## orthorhombic Cr3C2
r2SCAN+rVV10 results
energy of cohesion: 5.37 eV/atom
expt.: cohesive energy = 5.59 eV per atom (from measured formation heat and elemental cohesive energies)

## Ba3NiTa2O9 (P-3m1)
revPBE+D3 results
calculated E_gap: 1.78 eV

## KAg2PS4 (I-42m)
vdW-DF-cx results
lattice parameter a: 6.594 angstrom
c: 8.061 angstrom
expt.: a = 6.647, c = 8.169 Å (diffraction)

## FeBr2 (P-3m1)
PBE+D3 results
remark: D3 may have made this false
spin moment at the Fe site: 3.46 μ_B
expt.: ordered moment = 4.4 μB (hexagonal, for Fe, neutron diffraction)

## orthoferrite SmFeO3
PBE+D3 results
volume per atom: 11.7 Å³/atom
expt.: volume = 11.63 Å³/atom (diffraction)

## CrVO4-type InVO4, at the r2SCAN geometry
RPA results
remark: Reuss's bound; only a stand-in for this quantity
bulk elastic modulus: 83 GPa
expt.: bulk modulus = 69 GPa (powder, synchrotron X-ray diffraction in a diamond-anvil cell)

## K2Zn(CN)4 (Fd-3m)
revTPSS results
formation energy from the elements: -0.15 eV/atom
expt.: formation enthalpy = -100 kJ/mol (298 K)

## alpha-SrAl2O4
r2SCAN0 results
calculated E_gap: 7.12 eV
expt.: band gap = 6.5 eV